Computed values

| crystal | space group | system | theory | result | lab value |
|---|---|---|---|---|---|
| praseodymium samarium germanide Pr3Sm2Ge3 | I4cm, No. 108 | - | DFT-r2SCAN | V/N 27.6 Å³/atom | - |
| potassium zirconium nitride KZr2N3 | I4/mmm, No. 139 | V_{N} | the study of a defect (r²SCAN, against HSE06's band edges) | defect formation enthalpy at mid-gap E_F under the growth conditions most favourable to the defect 1.60 eV | - |
| Ni3KTeO8 | R-3, No. 148 | - | r²SCAN+U | mass per unit volume 4.09 g/cm3 | - |
| molybdenum gallium boride Mo3Ga2B4 | Immm, No. 71 | - | DFT-r2SCAN | compression modulus 248 GPa | - |
| rubidium potassium silicide RbKSi2 | I4_1/acd, No. 142 | - | DFT-HSE06 | calculated band-gap energy 1.76 eV | - |
| sodium gold selenide Na4Au2Se | I4/mmm, No. 139 | - | r²SCAN+rVV10 | mass per unit volume 5.89 g/cm3; ΔE vs. competing phases 82 meV atom⁻¹; cohesive energy per atom 2.75 eV/atom; total DOS at the Fermi energy 0.05 per eV per atom | - |
| sodium titanium nitride NaTi2N3 | Cmc2_1, No. 36 | - | DFT-r2SCAN | magnetization M 0.00 Bohr magnetons per atom | - |
| CsSc9Hf5S24 | P2/m | - | r²SCAN+rVV10 | E_form -2.02 eV/atom | - |
| LaSc3Ge2 | P4/nmm | - | DFT-r2SCAN | mass per unit volume 4.95 g/cm3; ΔE vs. competing phases 49 meV atom⁻¹; cohesive energy per atom 4.74 eV/atom; total DOS at the Fermi energy 0.54 per eV per atom | - |
| Na3As (sodium arsenide) | P6/mmm, No. 191 | - | r²SCAN+rVV10 | calculated smallest direct band-gap energy E_g,dir 0.45 eV | - |
| WSnNaRb4O3F9 | R3m, No. 160 | - | DFT-r2SCAN | V/N 16.4 Å³/atom | - |
| intermetallic Co2FeAl(101) | P4/mmm, No. 123 | - | DFT-r2SCAN | surface energy 2.83 J/m2 | - |
| lanthanum tin carbide La3SnC | Pnma, No. 62 | (010) surface plane | DFT-r2SCAN | surface energy 0.75 J/m2 | - |
| Hf6N7 | P-3m1 | - | DFT-r2SCAN | magnetization M 0.00 Bohr magnetons per atom | - |
| SnCN2 | R-3m | - | r²SCAN+rVV10 | modulus of rigidity (G) 19 GPa; Young's modulus E 51 GPa | - |
| Mg2Cu8GdLiSi4Te4Se12 | Pm, No. 6 | - | HSEsol | calculated band-gap energy 1.86 eV | - |
| rubidium calcium mercury fluoride Rb2CaHgF6 | P2_1/m, No. 11 | - | DFT-r2SCAN | V/N 17.9 Å³/atom | - |
| CuScS2 | C2/m | - | DFT-r2SCAN | mass per unit volume 3.95 g/cm3; ΔE vs. competing phases -30 meV atom⁻¹; cohesive energy per atom 4.95 eV/atom | - |
| niobium tungsten boride NbW2B | P4_2/n, No. 86 | (110) surface plane | DFT-r2SCAN | surface energy 2.83 J/m2 | - |
| strontium hafnium arsenide SrHfAs2 | R-3m, No. 166 | - | r²SCAN+rVV10 | elongation of the equilibrium crystal shape 1.07; Wulff shape flatness 1; percentage of total facet area from the dominant form in the equilibrium morphology 100 %; area-weighted mean surface energy from the Wulff construction 0.74 J/m2; E_f of a 5 nm nanoparticle -1.173 eV/atom; degree of sphericity of the equilibrium crystal habit 0.81 | - |
| tantalum sulfide Ta10S21 | Pmma, No. 51 | - | r²SCAN+rVV10 | magnetization M 0.00 Bohr magnetons per atom | - |
| Tb2Pd2Pb | P4/mbm | - | DFT-r2SCAN | V/N 22.4 Å³/atom | volume = 22.15 Å³/atom (diffraction) |
| GeSi17C18 | Pm, No. 6 | - | DD-RSH-CAM | calculated band gap energy E_g from DD-RSH-CAM 3.25 eV | - |
| tantalum nickel silicide Ta3Ni4Si4 | Immm, No. 71 | (015) surface plane, spin polarization neglected | DFT-r2SCAN | WF 4.46 eV | - |
| Zn2AsI | I-42d, No. 122 | - | DFT-HSE06 | calculated smallest direct band-gap energy E_g,dir 2.24 eV; calculated E_g^SOC 2.04 eV | - |
| InAlO3 | Pna21 | interstitial H | r²SCAN, against HSE06's band edges | defect formation energy of the +1 hydrogen interstitial at the valence band edge with respect to gaseous H2 -2.60 eV | - |
| La13Cs11N2S23 | Pm, No. 6 | - | DFT-r2SCAN | V/N 31.3 Å³/atom | - |
| rubidium chromium oxide Rb3Cr7O12 | C2/m, No. 12 | (001) surface plane | DFT-r2SCAN | molecular H2 adsorption energy (DFT, r2SCAN) -0.14 eV | - |
| Ge5As4 | P2_1/m, No. 11 | - | DFT-r2SCAN | mass per unit volume 3.00 g/cm3; ΔE vs. competing phases 17 meV atom⁻¹; cohesive energy per atom 3.47 eV/atom | - |
| zinc palladium oxide Zn23PdO24 | C2/m, No. 12 | (20-1) surface plane | DFT-r2SCAN | surface energy 0.91 J/m2 | - |
| radium barium oxide Ra4BaO5 | I4/m, No. 87 | - | DFT-HSE06 | calculated smallest direct band-gap energy E_g,dir 3.09 eV | - |
| intermetallic Ni2IrPt2 | I4mm, No. 107 | - | DFT-r2SCAN | magnetization M 0.00 Bohr magnetons per atom | - |